Calculated properties

Crystal; Space group; Case; Method; Remark; Result; experimental value
CoCu; P63/mmc; +1.6% uniaxial strain along [1-100]; MEAM (force field); -; "energy relative to the unstrained cell 1.696 meV/atom; uniaxial stress, positive in tension 2.924 GPa"; -
Fe₃K₂O₄; No. 15; -; r2SCAN meta-GGA; -; net moment 0.0 μB per atom; -
Ba; Im-3m; -; DFT (PBE); -; volume 63 Å³ per atom; volume 63.44 Å³/atom (300 K, diffraction)
Pd₂Rh; No. 12; -0.75% uniaxial strain along [100]; DFT (PBE); -; "density of states within about 0.2 eV of the Fermi level 2.017 states/eV per atom; energy relative to the unstrained cell 0.432 meV/atom; uniaxial stress, positive in tension -1.492 GPa"; -
NbTe2; -; sheet; DFT (PBEsol); -; "mean distance to the nearest neighbour 2.784 Å; height between the outermost atoms 3.731 Å; lattice constant a 3.579 Å; mean distance from the Nb site to its 6 nearest neighbours 2.784 Å"; -
NiAgCo2; P4/mmm; -; DFT (PBE); -; "density of states within about 0.2 eV of the Fermi level 1.408 states/eV per atom; spin polarisation near the Fermi level -79.52 %; largest spin moment on one atom 1.787 μB; Drude plasma energy (mean over directions) 6.215 eV; Drude plasma energy (in the basal plane) 6.082 eV; Drude plasma energy (along c) 6.472 eV"; -
ordered NiGe₀.₂₅Si₀.₇₅; No. 146; +1% biaxial strain in the (0001) plane, other dimensions held; r2SCAN meta-GGA; -; "density of states within about 0.2 eV of the Fermi level 0.321 states/eV per atom; energy relative to the unstrained cell 2.876 meV/atom; mean in-plane stress, positive in tension 3.944 GPa"; -
Mo₇Nb; No. 12; -; RPBE; without LO-TO splitting; top optical phonon 264 cm⁻¹; -
beta-trisilicon tetranitride; -; started as P63/m; r2SCAN meta-GGA; -; "lowest optical phonon at the zone centre (negative if imaginary) 185.3 cm⁻¹; mean electronic relative permittivity 4.004"; electronic permittivity 4
AlO₆Sc₃; No. 8; -; PET-OMAD-S (machine-learned potential); -; volume 11 Å³ per atom; -
InN₃Sc₂; No. 164; +1.6% biaxial strain in the (0001) plane; PBE+rVV10L; -; volume 12 Å³ per atom; -
Ag₂Li; No. 189; -3.6% uniaxial strain along [1-100], other dimensions held; DFT (PBE); -; "energy relative to the unstrained cell 6.823 meV/atom; uniaxial stress, positive in tension -3.274 GPa"; -
Co₅Fe₂Ni; No. 123; -; DFT (PBEsol); -; energy of formation 0.0 eV per atom; -
Al₆Cu₂Ir; No. 10; -; MS2; -; density of states within about 0.2 eV of the Fermi level 0.327 states/eV per atom; -
C₂HfSiTa₂; No. 164; at 10 GPa; LAK; -; density of states within about 0.2 eV of the Fermi level 0.514 states/eV per atom; -
MgGeN₂ (magnesium germanium nitride); No. 160; -; PBEsol0; -; calculated smallest direct gap 1.908 eV; MgGeN2 (Pna21): band gap 4.28 eV (film, optical transmittance)